Calculated properties

| crystal | symmetry | system | method | remark | theoretical bandgap [eV] | experimental value |
|---|---|---|---|---|---|---|
| O3 Pb1 Sn1 | C2/m | under biaxial strain of +1.5% in the (001) plane, other dimensions fixed | revPBE0 | doubtful: the k-points may have missed a band edge, or a crossing of bands | 3.80 | unstrained O3 Pb1 Sn1 (Fd-3m): band gap 2.8 eV (powder, UV-vis diffuse reflectance) |
| 2H delafossite CuAlO2 | - | +1.6% [11-20] uniaxial strain | DD-r2SCANH | - | 3.81 | - |
| TaAl | P4/mmm | - | HLE17 | - | 0.00 | TaAl (phase not stated): band gap 0 eV (metallic, no gap) |
| Ag3 Al2 In1 Se6 | I-4 | under 4 GPa | HSE06 | - | 1.95 | - |
| LaCoPbN | P4/nmm | - | PBEsol | - | 0.00 | - |
| S4 Se4 Si1 Sn3 | P2/m | biaxially strained by +0.75% in the (100) plane | HLE17 | - | 1.10 | - |
| Ca1 F6 Na1 Sc1 | P3 | - | LDA | - | 6.27 | - |
| Na2 Si1 Te4 Zn1 | I-4 | under 2 GPa | HSE06 | doubtful: it relaxed to a cell whose proportions differ from the given one's by over 8% | 2.12 | - |
| Co1 Rh3 Sc2 Sn2 | Fmmm | +3% [100] uniaxial strain | optB88-vdW | - | 0.00 | - |
| Bi2 I1 Te1 | R-3m | - | HSE06 | doubtful | 0.22 | - |
| O6 Si2 Sn1 | C222 | under 5 GPa | LAK | - | 4.02 | - |
| BaBi2HfO6 | R3 | - | mBJ | - | 3.85 | - |
| Br3 Sc1 | P63/m | - | PBEsol | - | 2.32 | Br3 Sc1 (R-3): optical gap 3.5 eV (p to d band edge, approximate, optical absorption) |
| Ta2Ir5Mn | Amm2 | - | r2SCAN | - | 0.00 | - |
| FeRuPt4Ni4 | P4mm | +1.5% biaxial strain in the (110) plane | HSEsol | - | 0.00 | - |
| Mo2 Si1 | P-31m | biaxially strained by +1.5% in the (0001) plane | PBEsol+DMFT | - | 0.00 | - |
| Pd2NiIn4 | R-3m | - | r2SCAN | - | 0.00 | - |
| Pb4 S1 Se2 Te1 | I-42m | fixed Hg4SSe2Te cell | r2SCAN | - | 0.00 | - |
| Hf4 Mn1 Rh3 | P4/mmm | +2.4% [110] uniaxial strain | r2SCAN-L | - | 0.00 | - |
| Cd5 Mg1 Se4 Te2 | P3m1 | +0.8% [11-20] uniaxial strain | r2SCAN | - | 0.65 | - |
| Al2 O7 Si2 | P21/c | - | HSE06 | - | 7.09 | - |
| InBiSSe2 | P3m1 | - | HSE06 | - | 1.31 | - |
| P1 Sn1 Zr2 | P63/mmc | - | HSE06 | - | 0.00 | - |
| Hf2SiGe3 | C2 | - | LDA | - | 0.00 | - |
| Hf1 Mg1 Te4 Tl2 | I-42m | - | HSE06 | - | 1.64 | - |
| Mg5ZrTa3 | C2/m | C2/m order with 43% unlike pairs | HSE06 | - | 0.00 | - |
| F6 Re1 | R-3 | under 4 GPa | LDA | - | 0.00 | - |
| Fe1 Pt4 Rh1 | Amm2 | fixed FeRhNi4 cell | r2SCAN | - | 0.00 | - |
| MgIr2Se6 | Cmmm | - | MS1 | - | 0.00 | - |
| Pt3 Ru1 | P4/nmm | under 10 GPa | LDA | - | 0.00 | - |
| PtF3 | P321 | - | LAK | - | 0.00 | - |
| Cd3 S2 Te1 | Cm | biaxially strained by +3% in the (001) plane | PBEsol | - | 0.46 | - |